crystal  space group  functional  heat of formation [eV per atom]  measured
W₂MoC₃  P6̄m2, hexagonal  PBE  -0.20  -
PtRh  R3̄m, rhombohedral  revPBE  0.00  -
GaBPSb  P3m1, trigonal  PET-MAD-S 1.6 (machine-learned potential)  -0.11  -
KTiS₂  P3̄m1, trigonal  PBEsol  -1.40  -
AuIn₂Sn  P6̄m2, hexagonal  MACE-MPA-0 (machine-learned potential)  -0.05  -
TaVMoP3  P3m1  PBE  -0.80  -
ordered W₀.₅Mo₀.₅C  Imm2, orthorhombic  SevenNet-0 (machine-learned potential)  -0.09  -
AlInN2  R-3m  MACE-MPA-0 (machine-learned potential)  -0.38  -
B₄C₃  R3̄m, rhombohedral  PET-OMat-S+D3(BJ) (machine-learned potential)  0.24  -
yttrium tantalate  I4₁/amd, tetragonal  PBE  -3.22  YTaO4 (M' monoclinic, P2/c): formation enthalpy -2067 kJ/mol (powder, 298 K, oxide melt solution calorimetry with literature oxide enthalpies)
NbW₃  Fm3̄m, cubic  PET-OMAD-S (machine-learned potential)  -0.04  -
YGaN2  P-4m2  r2SCAN  -0.95  -
Ba₂NCl  R3̄m, rhombohedral  r2SCAN  -1.61  -
RuAgCu₂  P3m1, trigonal  r2SCAN  0.30  -
InAl2P2As  I-4m2  PBEsol+D3  -0.40  -
TaHfC₂  P3̄m1, trigonal  SevenNet-0 (machine-learned potential)  -0.49  -